Simulation summary

Crystal  Space group  Case  Theory  Remark  Result  observed
monoclinic CSW  C2/m, monoclinic  at a pressure of 5 GPa  r2SCAN meta-GGA  -  near-Fermi-level density of states (DOS, window half-width ≈ 0.2 eV) 0.364 states/eV per atom  -
tetragonal CuO4Pr2  I4/mmm, tetragonal  -2% strain applied along the [100] axis  DFT (PBEsol)  -  spin polarisation of the electronic states near the Fermi level 96.01 %; largest single-site spin moment (m_max) 1.688 μB; uniaxial stress σ (positive in tension) -4.051 GPa  unstrained CuO4Pr2 (I4/mmm): ordered moment 0.45 μB (single crystal, for Cu, 20 K, single-crystal neutron diffraction)
Sn2Pb3Si3  R3m  +2% biaxial strain in the (0001) plane, other dimensions held  DFT (PBEsol)  -  near-Fermi-level density of states (DOS, window half-width ≈ 0.2 eV) 0.136 states/eV per atom; E_strained − E_unstrained 8.040 meV/atom; mean in-plane stress σ∥ (positive = tensile) 1.863 GPa  -
tetragonal La3Si2  P4/mbm, tetragonal  at a pressure of 4 GPa  DFT-LDA  -  lattice parameter along the a axis 7.642 angstrom; cell length c 4.241 angstrom; density ρ 6.342 g cm⁻³; average nearest-neighbor distance 2.806 angstrom; shortest bond length from La to its first coordination sphere 3.096 angstrom; d_max from La to its first coordination shell 3.127 angstrom  La3Si2 (P4/mbm) at ambient pressure: a = 7.87, c = 4.5 Å, density 5.633 g/cm³ (X-ray)
Ga2Al5As7  C2  C2 order with 52% unlike pairs  DFT (PBEsol)  -  total energy with respect to the C2 configuration with 48% unlike-atom pairs 0.229 meV/atom  -
SrPbTiSnO6  R3m  +0.75% uniaxial strain along [0001]  DFT (PBE)  -  average Poisson strain -0.175 %  -
Hf2Zr4CB5  P3m1  -1% uniaxial strain along [0001]  DFT (PBEsol)  -  near-Fermi-level density of states (DOS, window half-width ≈ 0.4 eV) 0.506 states/eV per atom; E_strained − E_unstrained 0.900 meV/atom; uniaxial stress σ (positive in tension) -1.821 GPa  -
Nb3W4Mo  Cmm2  +1% biaxial strain in the (001) plane  LAK  -  near-Fermi-level density of states (DOS, window half-width ≈ 0.2 eV) 0.614 states/eV per atom  -
wurtzite GaAs  P63mc  -  Tersoff (force field)  -  K0 74 GPa  GaAs (cubic, F-43m): bulk modulus 75 GPa
cubic SSeSn2  Fd-3m, cubic  -  WC  doubtful: it includes the strain energy of another functional's geometry  E − E(R-3m ordering) -0.003 meV/atom  -
orthorhombic GeO8SiSn2  Cmm2, orthorhombic  -  DFT-LDA  -  theoretical minimum direct band gap 1.057 eV  -
α-MnTe  P63/mmc  spins alternating (0001) planes  DFT (PBEsol)  -  total magnetic moment per atom 0.00 μB per atom  -
NbSSe3W  -  two-dimensional crystal, biaxial strain ε∥ = +3.2%  DFT (PBEsol)  -  average nearest-neighbor distance 2.499 angstrom; thickness excluding van der Waals radii 3.337 angstrom; shortest bond length from S to its first coordination sphere 2.423 angstrom; d_max from S to its first coordination shell 2.474 angstrom  -
rhombohedral C2HfSi  R3m, rhombohedral  -  mBJ  doubtful  harmonic mean of the directional hole effective masses 1.285 m₀  -
tetragonal CdTe2Zn  I-42d, tetragonal  -  r2SCAN meta-GGA  -  mean atomic volume 31.4 Å³ per atom  -
monoclinic GeN8Si5  Pm, monoclinic  (001) plane strained biaxially by +2%, remaining dimensions unchanged  r2SCAN meta-GGA  -  mean in-plane stress σ∥ (positive = tensile) 10.99 GPa  -
HfRuP  P-62m  -  DFT (PBEsol)  -  formation energy per atom -1.14 eV per atom  -
orthorhombic GeSi3Ti2V2  Pmmm, orthorhombic  -  DFT (PBEsol)  -  mean atomic volume 13.8 Å³ per atom  -
orthorhombic Mg2SeTe  Pmn21, orthorhombic  -  DFT (PBEsol)  -  average electron effective mass 0.18 m₀  -
orthorhombic NbO4Ti  Imm2, orthorhombic  -  SevenNet-0 (machine-learned potential)  -  lowest optical phonon frequency at Γ (imaginary shown as negative) 84.84 1/cm  -
CdS4Y2 thiospinel  -  +1% biaxial strain parallel to (001)  vdW-DF-cx  -  theoretical minimum direct band gap 1.040 eV  -
trigonal BrPb2Sb  P3m1, trigonal  -0.75% biaxial strain parallel to (0001)  r2SCAN meta-GGA  -  harmonic mean of the directional hole effective masses 0.673 m₀; E_strained − E_unstrained 0.500 meV/atom; mean in-plane stress σ∥ (positive = tensile) -0.271 GPa  -
rhombohedral C3Ge2  R3m, rhombohedral  -  GFN1-xTB (tight binding)  doubtful: it relaxed to a cell whose proportions differ from the given one's by over 8%  near-Fermi-level density of states (DOS, window half-width ≈ 0.2 eV) 0.150 states/eV per atom  -
hexagonal CFKO3Sr  P-6m2, hexagonal  -  r2SCAN meta-GGA  -  average electron effective mass 0.61 m₀  -
orthorhombic O2Si  Pccn, orthorhombic  +1.6% biaxial strain parallel to (100)  DFT (PBEsol)  -  lattice parameter along the a axis 4.659 angstrom; b lattice parameter 8.223 angstrom; cell length c 8.775 angstrom; density ρ 2.374 g cm⁻³; average nearest-neighbor distance 1.623 angstrom; shortest bond length from Si to its first coordination sphere 1.619 angstrom  unstrained O2Si (amorphous, fused quartz fiber): density 2.2 g/cm³
L12 Fe3Pt  -  -  MEAM (force field)  -  lowest optical phonon frequency at Γ (imaginary shown as negative) 144.9 1/cm  -
PtS4Zr  -  two-dimensional crystal  r2SCAN+rVV10  -  IP 6.32 eV  -
I4InNa  -  two-dimensional crystal  RPBE  -  IP 6.42 eV  -
Cu4ClI3  Cm  +5.4% shear strain between [001] and [010]  HSE03  -  theoretical band gap Eg 2.03 eV  -
monoclinic GeN4SiZn2  P21, monoclinic  +3% biaxial strain parallel to (001)  DFT (PBEsol)  -  lattice parameter along the a axis 5.505 angstrom; b lattice parameter 5.255 angstrom; cell length c 6.211 angstrom; density ρ 5.314 g cm⁻³; average nearest-neighbor distance 1.860 angstrom; shortest bond length from Ge to its first coordination sphere 1.858 angstrom  -
monoclinic MoNa2O3  C2/m, monoclinic  -  DFT (PBEsol)  -  formation energy per atom -1.82 eV per atom  -
HfZrTiSe6  P3m1  -  r2SCAN+rVV10  -  theoretical band gap Eg 0.00 eV  -